Calculated properties

[r²SCAN] rubidium silver copper bromide (RbAgCuBr4) in P42/mmc: mass per unit volume = 3.912 g/cm^3, average distance from each atom to its closest neighbor = 2.625 Å, cell parameter a = 7.236 Å, c-axis lattice parameter = 9.349 Å
[GGA-PBEsol] zinc-blende CdS in F-43m, -1% biaxial strain in the (110) plane: mass per unit volume = 4.883 g/cm^3, average distance from each atom to its closest neighbor = 2.516 Å, shortest Cd–neighbor distance in the first coordination shell = 2.516 Å, maximum distance from Cd to its first-shell neighbors = 2.520 Å, strain component in the direction normal to (110) = 1.048 % [measured: unstrained CdS (cubic, F-43m): density = 4.82 g/cm³]
[GGA-PBE] TaAsO in P21/c: mass per unit volume = 9.545 g/cm^3, average distance from each atom to its closest neighbor = 2.222 Å, cell parameter a = 6.113 Å, b-axis lattice constant = 5.721 Å, c-axis lattice parameter = 5.489 Å, β angle of the conventional unit cell = 99.70 °
[GGA-PBEsol] SnCdZn2O4 in Pm: mass per unit volume = 6.546 g/cm^3, average distance from each atom to its closest neighbor = 2.034 Å, cell parameter a = 5.357 Å, b-axis lattice constant = 3.260 Å, c-axis lattice parameter = 6.187 Å, β angle of the conventional unit cell = 91.17 °
[GGA-PBEsol] intermetallic TiCo in Pm-3m, ε_biax = -4.5% in the (001) plane (remark: doubtful): mass per unit volume = 7.182 g/cm^3, average distance from each atom to its closest neighbor = 2.529 Å, shortest Ti–neighbor distance in the first coordination shell = 2.529 Å, maximum distance from Ti to its first-shell neighbors = 2.529 Å, strain component in the direction normal to (001) = 6.892 %
[GGA-PBE] rutile hafnium oxide in P42/mnm: mass per unit volume = 9.041 g/cm^3, average distance from each atom to its closest neighbor = 2.106 Å, cell parameter a = 4.885 Å, c-axis lattice parameter = 3.241 Å, minimum distance from Hf to any other atom = 2.106 Å [measured: HfO2 (phase not stated): density = 10.108 g/cm³ (X-ray diffraction)]
[rev-vdW-DF2] ZrGeTe4 in Cmc21: mass per unit volume = 6.311 g/cm^3, average distance from each atom to its closest neighbor = 2.761 Å, cell parameter a = 4.004 Å, b-axis lattice constant = 16.03 Å, c-axis lattice parameter = 11.05 Å, mean Zr-site bond distance (CN = 8) = 2.980 Å [measured: a = 3.986, b = 15.95, c = 11.021 Å (orthorhombic layered, single crystal XRD, on the paper's own axes)]
[r²SCAN] ruthenium nitride (Ru2N) in P42/mnm: mass per unit volume = 10.36 g/cm^3, average distance from each atom to its closest neighbor = 1.969 Å, cell parameter a = 4.970 Å, c-axis lattice parameter = 2.803 Å, mean Ru-site bond distance (CN = 3) = 2.047 Å